{"formula": "ZrNb2MoN4", "sg": "P-3m1", "case": "-2% (11-20) biaxial strain", "xc": "DFT (PBEsol)", "mean in-plane stress σ∥ (positive = tensile) [GPa]": -12.53}
{"formula": "Cr3Mn3Ir2", "sg": "P-6m2", "xc": "DFT (PBEsol)", "average DOS within approximately ±0.2 eV of the Fermi level [states/eV per atom]": 1.191}
{"formula": "HgNb2", "sg": "P63/mmc", "xc": "DFT (PBE)", "remark": "doubtful: it includes the strain energy of another functional's geometry", "formation energy [eV atom⁻¹]": 0.3}
{"formula": "Cs2Ge2Cl3I3", "sg": "P-4m2", "xc": "DFT (PBE)", "hole conductivity effective mass (directional harmonic mean) [m0]": 0.046}
{"formula": "ZrWO5", "sg": "Pmm2", "xc": "DFT (PBE)", "hole conductivity effective mass (directional harmonic mean) [m0]": 2.449}
{"formula": "La2NiZnO6", "sg": "R-3", "case": "[0001] axis strained uniaxially by +3%", "xc": "HSE06 hybrid DFT", "computed band gap Eg [eV]": 2.3}
{"formula": "TiTa", "sg": "P3m1", "case": "at 6 GPa", "xc": "PW91", "average DOS within approximately ±0.2 eV of the Fermi level [states/eV per atom]": 1.397}
{"formula": "Ti3NbSi8", "sg": "Cm", "xc": "DFT (PBE)", "average DOS within approximately ±0.4 eV of the Fermi level [states/eV per atom]": 0.351}
{"formula": "InGaSe2", "sg": "P3m1", "xc": "PBE+D3(BJ)", "lattice parameter a [Å]": 3.892, "length of lattice vector c [Å]": 32.75, "ρ [g/cm^3]": 5.293, "mean NN distance [Å]": 2.563}
{"formula": "Nb3Al3C5", "sg": "P63/mmc", "xc": "DFT (PBEsol)", "formation energy [eV atom⁻¹]": -0.3}
{"formula": "AuGaI4", "sg": "C2/m", "case": "at 3 GPa", "xc": "HSE06@PBE", "computed lowest direct band-gap energy E_dir [eV]": 1.134}
{"formula": "α-GeTe", "case": "-1.5% (11-20) biaxial strain", "xc": "HSE06@PBE", "computed lowest direct band-gap energy E_dir [eV]": 0.614}
{"formula": "MgI2", "sg": "P4/mmm", "xc": "PBE+D3(BJ)", "remark": "doubtful", "length of lattice vector c [Å]": 4.587}
{"formula": "Zn2SnGeO6", "sg": "R3", "case": "-3% (10-10) biaxial strain", "xc": "rigid-ion Morse (force field)", "mean atomic volume [Å³/atom]": 10}
{"formula": "Mo2Se3S", "case": "isolated sheet", "xc": "HSE03", "computed lowest direct band-gap energy E_dir [eV]": 1.783}
{"formula": "1T-HfS2", "sg": "P-3m1", "case": "+3% biaxial strain in the (0001) plane", "xc": "PBE+D3(BJ)", "mean atomic volume [Å³/atom]": 23}
{"formula": "Fe3CoMnNi", "sg": "P4mm", "case": "on the lattice of Fe3CoPtNi", "xc": "DFT-LDA", "average DOS within approximately ±0.2 eV of the Fermi level [states/eV per atom]": 1.545, "spin polarization near the Fermi level [%]": -15.78, "largest on-site spin moment [Bohr magnetons]": 2.615}
{"formula": "SiGe5P8", "sg": "Pm", "xc": "LAK", "computed lowest direct band-gap energy E_dir [eV]": 0.345}
{"formula": "TiTaRuCo", "sg": "P4mm", "xc": "DFT (PBE)", "computed band gap Eg [eV]": 0.0}
{"formula": "hcp Zn", "case": "+2.25% (11-20) biaxial strain", "expt.": "unstrained Zn (P63/mmc): band gap = 0 eV (a metal, no gap)", "xc": "DFT (PBEsol)", "computed band gap Eg [eV]": 0.0}
{"formula": "Ni3Ru", "sg": "R-3m", "xc": "DFT (PBE)", "bulk modulus B [GPa]": 218}
{"formula": "TaTiWMo", "sg": "Pmmn", "case": "+3% strain along [100], no Poisson relaxation", "xc": "MACE-MPA-0 (machine-learned potential)", "E_strained − E_unstrained [meV/atom]": 15.39, "σ (uniaxial, tension positive) [GPa]": 9.678}
{"formula": "Y3CF5", "sg": "P-62m", "xc": "optB88-vdW", "electron effective mass [m0]": 0.60}
{"formula": "CoPt2Cu", "sg": "I-4m2", "xc": "DFT (PBEsol)", "average DOS within approximately ±0.2 eV of the Fermi level [states/eV per atom]": 1.034, "mean carrier speed at the Fermi energy [10⁵ m/s]": 2.637, "spin polarization near the Fermi level [%]": -47.88, "largest on-site spin moment [Bohr magnetons]": 1.783, "intraband plasma frequency ωp (isotropic average) [eV]": 4.711, "Drude plasma frequency for light polarized in the basal plane [eV]": 4.995}